Crystal & Space group & Theory & Remark & Volume per atom [Å³/atom] & experimental value \\
\hline
SrMg2Rh2 & P4/mbm & DFT-r2SCAN & - & 18.8 & - \\
Bi$_2$ScSeS$_3$Cl & Cm, no. 8 & PET-OMat-S (machine-learned potential) & doubtful: it relaxed to a cell whose proportions differ from the given one's by over 8% & 25.9 & - \\
CrNaF$_6$ & Fm-3m, no. 225 & r2SCAN+rVV10 & - & 16.1 & - \\
NaCaClBr2 & Cmcm & PET-OMat-S (machine-learned potential) & - & 28.9 & - \\
Cu$_2$Ag$_7$ & P-1, no. 2 & DFT-PBEsol & - & 15.5 & - \\
AlGaPt$_2$Zr$_2$ & Amm2, no. 38 & DFT-r2SCAN & - & 17.2 & - \\
NiBaGe & P4/nmm, no. 129 & PET-OMat-S (machine-learned potential) & - & 28.3 & NiBaGe (Pnma): volume = 25.03 Å³/atom (293 K, diffraction) \\
Ga$_2$Cu$_4$AgLiS$_8$ & Amm2, no. 38 & PET-OMat-S (machine-learned potential) & - & 19.3 & - \\
Rh$_3$W & P6$_3$/mmc, no. 194 & DFT-r2SCAN & - & 14.0 & volume = 14.00 Å³/atom (diffraction) \\
Bi$_2$Sb$_4$O$_8$BrCl & I4/mmm, no. 139 & SG4 & - & 16.2 & - \\
CdZn$_2$CuMg$_3$Si$_2$ & Amm2, no. 38 & DFT-r2SCAN & - & 17.1 & - \\
Sc$_3$Se$_2$S & Immm, no. 71 & DFT-r2SCAN & - & 19.5 & - \\
NiPd$_2$ & Immm, no. 71 & PET-OMat-S (machine-learned potential) & - & 13.9 & - \\
In$_7$Au$_2$Sr$_3$ & C2/m, no. 12 & DFT-r2SCAN & - & 26.6 & - \\
Ru$_3$FeBe$_4$Si$_4$ & Imm2, no. 44 & SevenNet-0 (machine-learned potential) & - & 11.1 & - \\
BiF$_3$ & P-3c1, no. 165 & DFT-HSE06 & - & 12.9 & BiF3 (Fm-3m): volume = 12.10 Å³/atom (295 K, diffraction) \\
Sr$_3$Na$_3$As$_2$Sb & P-62m, no. 189 & MACE-MPA-0+D3(BJ) (machine-learned potential) & - & 27.4 & - \\
CaRuO3 & R-3c & DFT-r2SCAN & doubtful & 11.4 & CaRuO3 (Pnma): volume = 11.29 Å³/atom (diffraction) \\
NiIrGe$_2$ & Pmc2$_1$, no. 26 & DFT-r2SCAN & - & 14.5 & - \\
Ag$_3$SeF$_2$ & Immm, no. 71 & SevenNet-0 (machine-learned potential) & doubtful: it relaxed to a cell whose proportions differ from the given one's by over 8% & 17.3 & - \\
Ti2Al3 & I4/mmm & EAM (force field) & doubtful: it relaxed to a cell whose proportions differ from the given one's by over 8% & 16.5 & - \\
WMoCa$_6$O$_{12}$ & R-3, no. 148 & DFT-PBEsol & - & 13.7 & - \\
ordered Sb$_2$S$_{0.5}$Te$_{2.5}$ & Cm, no. 8 & r2SCAN+D4 & - & 31.9 & - \\
ScSbSe2Te & Cm & HSE06+D3 & - & 27.6 & - \\
Mg4Pt2PdAu & R-3m & DFT-PBEsol & - & 15.9 & - \\
InS & Cmcm, no. 63 & rev-vdW-DF2 & - & 26.4 & InS (Pnnm): volume = 23.29 Å³/atom (diffraction) \\
TiSe$_2$O$_6$ & P2$_1$/c, no. 14 & MACE-MPA-0 (machine-learned potential) & - & 15.2 & volume = 13.75 Å³/atom (diffraction) \\
GaAlAuTi & Pmmm, no. 47 & DFT-PBEsol & - & 15.7 & - \\
ordered InSb$_{0.25}$P$_{0.75}$ & P-43m, no. 215 & DFT-r2SCAN & - & 27.9 & - \\
Al$_2$O$_3$ & P2$_1$/c, no. 14 & SevenNet-0 (machine-learned potential) & - & 9.8 & Al2O3 (R-3c): volume = 8.47 Å³/atom (diffraction) \\
FeB & Cmcm, no. 63 & DFT-r2SCAN & doubtful & 8.1 & FeB (Pnma): volume = 8.23 Å³/atom (300 K, diffraction) \\
Ga$_3$VNb$_2$F$_{18}$ & P-1, no. 2 & DFT-PBEsol & - & 16.7 & - \\